rMS-RPBEl run on Hf2SnSe6 [R-3] (remark: doubtful: it includes the strain energy of another functional's geometry) finished: ΔH_f = -0.90 eV/atom
MACE-MPA-0 (machine-learned potential) run on In2GaPAs2 [Imm2] finished: ΔH_f = -0.27 eV/atom
PET-OMAD-S (machine-learned potential) run on MgHg2S2Se [I4mm] finished: ΔH_f = -0.50 eV/atom
PET-OMat-S (machine-learned potential) run on Na2SiMoN4 [#82] finished: ΔH_f = -0.71 eV/atom
PBEsol run on HfPdAuAl [#216] finished: ΔH_f = -0.68 eV/atom
r²SCAN+D3(BJ) run on SnPt2S2Se4 [#156] finished: ΔH_f = -0.46 eV/atom
SevenNet-l3i5 (machine-learned potential) run on ordered Cd0.5Mg0.5Se0.25Te0.75 [#156] finished: ΔH_f = -0.73 eV/atom
MS1 run on In2GaBSb4 [#121] finished: ΔH_f = 0.10 eV/atom
HSE06 run on TiV6Mn2 [#12] finished: ΔH_f = 0.17 eV/atom
rVV10 run on C16H8Br2N2O2 [P21/c] finished: ΔH_f = -0.18 eV/atom
PBEsol run on Ge4SSeTe2 [R3m], R3m order with 10% unlike pairs finished: ΔH_f = -0.16 eV/atom
SOGGA11 run on Au8Zn2Al [#12] finished: ΔH_f = -0.20 eV/atom
SevenNet-l3i5 (machine-learned potential) run on Sc6Co2Ru3 [#71] finished: ΔH_f = -0.44 eV/atom
r²SCAN+D3(BJ) run on Sn2HfSe5S [#8] finished: ΔH_f = -0.82 eV/atom
LAK run on Ti3NbAl12 [Im-3m] (remark: doubtful: it includes the strain energy of another functional's geometry) finished: ΔH_f = -0.39 eV/atom
optB86b-vdW run on Lu6WO12 [#148] (remark: doubtful: it includes the strain energy of another functional's geometry) finished: ΔH_f = -3.53 eV/atom
HSE06 run on Ti4C2PSe [#187] finished: ΔH_f = -1.19 eV/atom
r2SCAN run on Cs2Cd2SbBi [#99] finished: ΔH_f = -0.48 eV/atom
HSE06 run on Cd5MgS3Te3 [#8] finished: ΔH_f = -0.74 eV/atom
PET-OMAD-S+D3(BJ) (machine-learned potential) run on K2MgI4 [#65] finished: ΔH_f = -1.56 eV/atom
PBEsol run on Ti2NbRu3 [#38] finished: ΔH_f = -0.21 eV/atom
r²SCAN+D3(BJ) run on LiCdBr3 [#12] finished: ΔH_f = -1.43 eV/atom
PBEsol run on Ni4BiSn2Sb [I4/mmm] finished: ΔH_f = 0.08 eV/atom
MS2 run on KH2PO3Te [#8] (remark: doubtful: it includes the strain energy of another functional's geometry) finished: ΔH_f = -1.33 eV/atom
MACE-MPA-0 (machine-learned potential) run on HfPdAu6 [C2/m], C2/m order with 83% unlike pairs finished: ΔH_f = -0.26 eV/atom
r²SCAN+SOC run on NbMoCu2Al4 [#5] (remark: doubtful: it includes the strain energy of another functional's geometry) finished: ΔH_f = -0.19 eV/atom
rVV10 run on Sn4H8N2S2 [#15] finished: ΔH_f = 0.23 eV/atom
MACE-MPA-0 (machine-learned potential) run on V4Mn [#166] finished: ΔH_f = -0.16 eV/atom
mBEEF run on Y4ScSb5 [I4/m] (remark: doubtful: it includes the strain energy of another functional's geometry) finished: ΔH_f = -1.23 eV/atom
HSE06 run on CdAs2 [Pna21] finished: ΔH_f = -0.16 eV/atom [experimental value: CdAs2 (I4122): formation enthalpy -23.4 kJ/mol (by electromotive force measurements)]
PBEsol run on TiPtO4 [#44] finished: ΔH_f = -1.84 eV/atom
r2SCAN run on Ba3GeAlSn2 [#44] finished: ΔH_f = -0.69 eV/atom